DFT results

At the PET-OMat-S (machine-learned potential) level, PdPtBr6 (R-3) (on the lattice of NiPtBr6) (remark: without LO-TO splitting) shows a top zone-centre optical mode of 202 1/cm.
According to PBEsol, brownmillerite Sr2In2O5 (Ima2, No. 46) (+2% [001] uniaxial strain, lateral dimensions fixed) (remark: without LO-TO splitting) has a top zone-centre optical mode of 640 1/cm.
According to EAM (force field), Pt2Au3 (R-3m) (+2% biaxial strain in the (0001) plane, other dimensions held) (remark: without LO-TO splitting) has a top zone-centre optical mode of 147 1/cm.
According to MACE-MPA-0 (machine-learned potential), O8 Si1 Ti1 Zr2 (Imm2, No. 44) (remark: without LO-TO splitting) has a top zone-centre optical mode of 795 1/cm.
At the r2SCAN level, Ti2Mn3Fe (R-3m) (remark: doubtful; without LO-TO splitting) shows a top zone-centre optical mode of 398 1/cm.
At the SevenNet-l3i5 (machine-learned potential) level, Sb3 Se2 (R-3m, No. 166) (-2.4% equibiaxial strain in (0001)) (remark: without LO-TO splitting) shows a top zone-centre optical mode of 166 1/cm.
According to r2SCAN, Ba2IrNiO6 (Fm-3m) (remark: without LO-TO splitting) has a top zone-centre optical mode of 707 1/cm.
According to PBEsol, alpha-BeSO4 (under 3 GPa) (remark: without LO-TO splitting) has a top zone-centre optical mode of 1121 1/cm.
According to HSEsol, Cu1 Ge1 Ti2 (P4/mmm, No. 123) (-0.5% equibiaxial strain in (001)) (remark: without LO-TO splitting) has a top zone-centre optical mode of 348 1/cm.
According to PBEsol, Ru1 V2 (P-3m1, No. 164) (remark: without LO-TO splitting) has a top zone-centre optical mode of 289 1/cm.
According to r2SCAN, InGaAlN3 (P3m1) (at 5 GPa) (remark: without LO-TO splitting) has a top zone-centre optical mode of 789 1/cm.
According to PBEsol, B2 Ba1 Mg1 O5 (C2, No. 5) (-1% equibiaxial strain in (100)) (remark: without LO-TO splitting) has a top zone-centre optical mode of 1362 1/cm.
According to PET-OMAD-S (machine-learned potential), Ga2 P1 Sb1 (Cm, No. 8) (remark: without LO-TO splitting) has a top zone-centre optical mode of 346 1/cm.
According to PET-OMat-S (machine-learned potential), Mo6 Ti1 W4 Zr1 (C2/m, No. 12) (in the unit cell of ZrTiV4Mo6) (remark: without LO-TO splitting) has a top zone-centre optical mode of 311 1/cm.
At the r2SCAN level, kesterite Cu2ZnSnSe4 (I-4) (+2% biaxial strain in the (001) plane) (remark: without LO-TO splitting) shows a top zone-centre optical mode of 219 1/cm. Measurements on unstrained Cu2ZnSnSe4 (I-4) find a highest zone-centre phonon of 236 cm⁻¹ (powder, Raman).
At the r2SCAN level, Al2 In3 Sb6 Sc1 (Pmm2, No. 25) (remark: without LO-TO splitting) shows a top zone-centre optical mode of 302 1/cm.
According to SevenNet-0 (machine-learned potential), beta-MoGe2 (I4/mmm, No. 139) ([001] axis strained uniaxially by +1.6%) (remark: without LO-TO splitting) has a top zone-centre optical mode of 208 1/cm.
At the MACE-MPA-0 (machine-learned potential) level, C2 Nb1 V2 (R-3m, No. 166) (remark: without LO-TO splitting) shows a top zone-centre optical mode of 544 1/cm.
According to EAM (force field), Al1 Pt1 Ti1 (P63/mmc, No. 194) ([11-20] axis strained uniaxially by +1.2%) (remark: without LO-TO splitting) has a top zone-centre optical mode of 311 1/cm.
At the SevenNet-l3i5 (machine-learned potential) level, Cs1 Ir1 O2 (P-3m1, No. 164) (remark: without LO-TO splitting) shows a top zone-centre optical mode of 521 1/cm.
According to r2SCAN, Nb1 O7 Sr2 Ta1 (Cm, No. 8) (-4.5% equibiaxial strain in (001)) (remark: without LO-TO splitting) has a top zone-centre optical mode of 902 1/cm.
According to PBEsol, Ge1 Pb1 Pt2 Ti2 (R3m, No. 160) (remark: without LO-TO splitting) has a top zone-centre optical mode of 286 1/cm.
At the PET-OMat-S (machine-learned potential) level, Cu3 P1 Y1 (P4mm, No. 99) (remark: without LO-TO splitting) shows a top zone-centre optical mode of 324 1/cm.
At the SevenNet-0 (machine-learned potential) level, O2 Sr1 (Pa-3, No. 205) (remark: without LO-TO splitting) shows a top zone-centre optical mode of 853 1/cm. As measured, O2 Sr1 (I4/mmm) has a highest zone-centre phonon of 865 cm⁻¹ (powder, Raman).
According to PBEsol, H5 Ir1 Sr2 (I4mm, No. 107) (remark: without LO-TO splitting) has a top zone-centre optical mode of 1945 1/cm.
At the HSE12s level, N3 Y2 Zr1 (P-3m1, No. 164) (under 12 GPa) (remark: without LO-TO splitting) shows a top zone-centre optical mode of 566 1/cm.
At the PET-MAD-S 1.6 (machine-learned potential) level, TiTaMoAl (Pmmm) (remark: without LO-TO splitting) shows a top zone-centre optical mode of 361 1/cm.
At the r2SCAN level, Al1 In1 P1 Sb1 (P21/m, No. 11) (remark: without LO-TO splitting) shows a top zone-centre optical mode of 393 1/cm.
According to r2SCAN, Cd2 Mg1 Se8 Zn5 (P3m1, No. 156) (remark: without LO-TO splitting) has a top zone-centre optical mode of 325 1/cm.
According to r2SCAN, Al1 As1 In1 P1 (P3m1, No. 156) (under 2 GPa) (remark: without LO-TO splitting) has a top zone-centre optical mode of 427 1/cm.
At the r2SCAN level, Cu3 V1 (Fm-3m, No. 225) (remark: without LO-TO splitting) shows a top zone-centre optical mode of 265 1/cm.
According to HISS+SOC, Ca1 O6 Pb1 S1 (P312, No. 149) (remark: without LO-TO splitting) has a top zone-centre optical mode of 798 1/cm.